{"formula": "γ-CuBr", "sg": "F-43m", "case": "+1.6% [110] uniaxial strain", "xc": "BLYP", "average volume per atom [Å3/atom]": 26.2, "experimental value": "unstrained CuBr (F-43m): volume 23.03 Å³/atom (diffraction)"}
{"formula": "orthorhombic NiPt3Pd2Au2", "sg": "Fmm2", "case": "+2.25% biaxial strain parallel to (010)", "xc": "EAM (force field)", "E_strain [meV/atom]": 14.18, "⟨σ∥⟩ (tension positive) [GPa]": 6.325}